Calculated properties

compound, symmetry, case, experimental value, functional, result
SrMn4O9, Pmmn, -, -, PBE+U, lattice constant a 3.775 Å; lattice constant b 14.02 Å; lattice constant c 6.163 Å
ferroelectric orthorhombic hafnia, -, under 10 GPa, HfO2 (phase not stated) at ambient pressure: density = 10.2 g/cm³, r²SCAN, lattice constant a 5.158 Å; lattice constant b 4.947 Å; lattice constant c 4.962 Å; density 11.04 g/cm³; mean distance to the nearest neighbour 2.034 Å; shortest distance from O to its first shell of neighbours 2.007 Å
monoclinic FeRuTe4, P2/m, +2% uniaxial strain parallel to [010], -, LDA, lattice constant a 5.156 Å; lattice constant b 3.973 Å; lattice constant c 6.224 Å; density 8.691 g/cm³; mean distance to the nearest neighbour 2.529 Å; shortest distance from Fe to its first shell of neighbours 2.494 Å
rhombohedral AlGa4InP6, R3, -, -, GGA-PBEsol, lattice constant a 6.734 Å; lattice constant c 19.22 Å; density 4.003 g/cm³; mean distance to the nearest neighbour 2.370 Å
rhombohedral Al2LuLaO6, R32, -1% uniaxial strain parallel to [0001], -, GGA-PBEsol, lattice constant a 5.307 Å; lattice constant c 12.70 Å; density 7.463 g/cm³; mean distance to the nearest neighbour 1.974 Å; shortest distance from Lu to its first shell of neighbours 2.229 Å; longest distance from Lu to its first shell of neighbours 2.229 Å
tetragonal SnGaAg, I4mm, (001)-plane biaxial strain: -1%, -, GGA-PBEsol, lattice constant a 3.101 Å; lattice constant c 12.33 Å; density 8.296 g/cm³; mean distance to the nearest neighbour 2.884 Å; shortest distance from Ga to its first shell of neighbours 2.792 Å; longest distance from Ga to its first shell of neighbours 3.172 Å
hexagonal chromium disilicide, P6_422, -, "a = 4.426, c = 6.375 Å (single crystal, grown from tin flux, composition CrSi1.96), density = 4980 kg/m³ (hexagonal)", GGA-PBEsol, lattice constant a 4.376 Å; lattice constant c 6.327 Å; density 5.136 g/cm³; mean distance to the nearest neighbour 2.458 Å
rhombohedral bismuth sodium titanate, R3, -, "Na0.5Bi0.5TiO3 (alloy, rhombohedral perovskite, R3c): density = 6.01 g/cm³ (ceramic, X-ray density, powder XRD Rietveld)", GGA-PBE, lattice constant a 5.512 Å; lattice constant c 13.84 Å; density 5.795 g/cm³; mean distance to the nearest neighbour 1.976 Å; shortest distance from Bi to another atom 2.321 Å
tetragonal AgY2O4, I4/mmm, -, -, GGA-PBEsol, lattice constant a 3.996 Å; lattice constant c 11.42 Å; density 6.369 g/cm³; mean distance to the nearest neighbour 2.155 Å
ramsdellite manganese dioxide, -, -, "a = 9.269 Å (single crystal, 295 K, single-crystal X-ray diffraction, on the paper's own axes), density = 4.83 g/cm³ (ramsdellite, measured specific gravity)", GGA-PBE, lattice constant a 9.291 Å; lattice constant b 2.870 Å; lattice constant c 4.599 Å; density 4.708 g/cm³; mean distance to the nearest neighbour 1.890 Å; shortest distance from O to its first shell of neighbours 1.882 Å
monoclinic ordered Sn0.25Si0.75O2, C2, (001)-plane biaxial strain: -1.5%, -, GGA-PBEsol, lattice constant a 7.109 Å; lattice constant b 7.071 Å; lattice constant c 7.240 Å; density 3.020 g/cm³; mean distance to the nearest neighbour 1.652 Å; shortest distance from O to its first shell of neighbours 1.619 Å
K4CoO3, Cc, -, -, PBE+U, lattice constant a 12.50 Å; lattice constant b 6.383 Å; lattice constant c 9.398 Å; β of the conventional cell 115.4 °
monoclinic Si2CGe, Cm, -2.4% uniaxial strain parallel to [100], -, GGA-PBEsol, lattice constant a 18.00 Å; lattice constant b 3.458 Å; lattice constant c 6.014 Å; density 3.939 g/cm³; mean distance to the nearest neighbour 2.009 Å; shortest distance from Ge to its first shell of neighbours 2.261 Å
BaAl2SnO6, R32, at 2.5 GPa, -, GGA-PBEsol, lattice constant a 5.329 Å; lattice constant c 13.29 Å; density 6.185 g/cm³; mean distance to the nearest neighbour 1.994 Å; shortest distance from O to its first shell of neighbours 1.848 Å; longest distance from O to its first shell of neighbours 2.058 Å
anti-CdCl2-type caesium oxide, -, (0001)-plane biaxial strain: -3.6%, "unstrained Cs2O (anti-CdCl2 type, R-3m): a = 4.256, c = 18.99 Å (single crystal, single-crystal X-ray diffraction); unstrained Cs2O (hexagonal, R-3m): density = 4.65 g/cm³ (298 K)", GGA-PBEsol, lattice constant a 3.976 Å; lattice constant c 21.26 Å; density 4.822 g/cm³; mean distance to the nearest neighbour 2.781 Å; shortest distance from Cs to its first shell of neighbours 2.781 Å; longest distance from Cs to its first shell of neighbours 2.781 Å
hexagonal yttrium orthoaluminate, P6_3/mmc, -, "a = 3.68, c = 10.52 Å ((1,0)-type); YAlO3 (orthorhombic, Pnma): density = 5.35 g/cm³ (single crystal, undoped)", r²SCAN, lattice constant a 3.451 Å; lattice constant c 11.39 Å; density 4.634 g/cm³; mean distance to the nearest neighbour 1.930 Å; shortest distance from Y to its first shell of neighbours 2.250 Å; longest distance from Y to its first shell of neighbours 2.250 Å
tetragonal strontium magnesium tungstate, I4/m, (001)-plane biaxial strain: -3%, "unstrained Sr2MgWO6 (I4/m): a = 5.588, c = 7.945 Å (295 K, powder diffraction)", GGA-PBE, lattice constant a 5.458 Å; lattice constant c 8.268 Å; density 6.464 g/cm³; mean distance to the nearest neighbour 2.071 Å; shortest distance from O to its first shell of neighbours 1.916 Å; longest distance from O to its first shell of neighbours 2.171 Å
NbVZn4, P63/mmc, -, -, GGA-PBE, lattice constant a 5.005 Å; lattice constant c 16.22 Å
tetragonal PdAgNaH4, I-4m2, -, -, GGA-PBE, lattice constant a 5.157 Å; lattice constant c 6.163 Å; density 4.891 g/cm³; mean distance to the nearest neighbour 1.870 Å
orthorhombic Zr4CN3, Cmmm, -, -, GGA-PBE, lattice constant a 6.545 Å; lattice constant b 9.249 Å; lattice constant c 3.272 Å; density 7.025 g/cm³; mean distance to the nearest neighbour 2.304 Å; shortest distance from Zr to its first shell of neighbours 2.294 Å
Ge3Si5C4, P3m1, at 1.5 GPa, -, GGA-PBE, lattice constant a 3.421 Å; lattice constant c 17.43 Å; density 3.819 g/cm³; mean distance to the nearest neighbour 2.003 Å; shortest distance from Si to its first shell of neighbours 1.877 Å; longest distance from Si to its first shell of neighbours 2.359 Å
tetragonal LiInO, P4/mmm, (110)-plane biaxial strain: +1.5%, -, GGA-PBEsol, lattice constant a 2.978 Å; lattice constant c 4.528 Å; density 5.699 g/cm³; mean distance to the nearest neighbour 2.135 Å; shortest distance from In to its first shell of neighbours 2.264 Å; longest distance from In to its first shell of neighbours 2.264 Å
cubic trizinc diantimonide, Pn-3m, under 3 GPa, Zn3Sb2 (phase not stated) at ambient pressure: density = 6.327 g/cm³, r²SCAN, lattice constant a 6.176 Å; density 6.199 g/cm³; mean distance to the nearest neighbour 2.674 Å; shortest distance from Sb to its first shell of neighbours 2.674 Å; longest distance from Sb to its first shell of neighbours 2.674 Å; change in volume -4.909 %
monoclinic CrWB8, C2/m, (100)-plane biaxial strain: -3%, -, GGA-PBE, lattice constant a 7.576 Å; lattice constant b 2.837 Å; lattice constant c 7.221 Å; density 6.968 g/cm³; mean distance to the nearest neighbour 1.811 Å; shortest distance from W to its first shell of neighbours 2.161 Å
β-NaFeO2-type magnesium silicon nitride, -, (010)-plane biaxial strain: -1%, "MgSiN2 (Pna21): a = 5.282, b = 6.459, c = 4.986 Å (293 K, powder XRD, on the paper's own axes); unstrained MgSiN2 (Pna21): density = 3.14 g/cm³ (ceramic, 300 K)", GGA-PBEsol, lattice constant a 5.223 Å; lattice constant b 6.530 Å; lattice constant c 4.944 Å; density 3.167 g/cm³; mean distance to the nearest neighbour 1.822 Å; shortest distance from Mg to its first shell of neighbours 2.064 Å
orthorhombic Sn2PbCaO6, Pmm2, under 2.5 GPa, -, GGA-PBE, lattice constant a 4.060 Å; lattice constant b 8.146 Å; lattice constant c 4.157 Å; density 7.013 g/cm³; mean distance to the nearest neighbour 2.129 Å; mean distance from the Sn site to its 6 nearest neighbours 2.061 Å
CuAu-ordered In0.5Ga0.5Sb, -, -1% uniaxial strain parallel to [110], -, GGA-PBEsol, lattice constant a 4.455 Å; lattice constant c 6.343 Å; density 5.648 g/cm³; mean distance to the nearest neighbour 2.704 Å; shortest distance from Sb to its first shell of neighbours 2.672 Å; longest distance from Sb to its first shell of neighbours 2.799 Å
orthorhombic Ti2NbZrSi4, Pmm2, under 10 GPa, -, GGA-PBEsol, lattice constant a 3.572 Å; lattice constant b 7.537 Å; lattice constant c 4.277 Å; density 5.657 g/cm³; mean distance to the nearest neighbour 2.582 Å; shortest distance from Nb to its first shell of neighbours 2.566 Å
Mo2Sn3S10, C2/m, -2.4% uniaxial strain along [010], -, rev-vdW-DF2, lattice constant a 22.21 Å; lattice constant b 3.395 Å; lattice constant c 8.579 Å; density 4.561 g/cm³; mean distance to the nearest neighbour 2.498 Å; shortest distance from Sn to its first shell of neighbours 2.536 Å
Pt2Ni2SiGe3, Pm, +2% biaxial strain in the (001) plane, -, GGA-PBEsol, lattice constant a 5.548 Å; lattice constant b 3.628 Å; lattice constant c 5.802 Å; density 10.71 g/cm³; mean distance to the nearest neighbour 2.373 Å; shortest distance from Ni to its first shell of neighbours 2.271 Å
trigonal AlWN2, P3m1, -, -, GGA-PBE, lattice constant a 2.996 Å; lattice constant c 5.805 Å; density 8.789 g/cm³; mean distance to the nearest neighbour 1.907 Å
Pt2HfSSe5, -, nanosheet, -, GGA-PBE, lattice constant a 3.728 Å; lattice constant b 18.69 Å; mean distance to the nearest neighbour 2.523 Å; height between the outermost atoms 3.200 Å; shortest distance from Hf to its first shell of neighbours 2.523 Å; longest distance from Hf to its first shell of neighbours 2.761 Å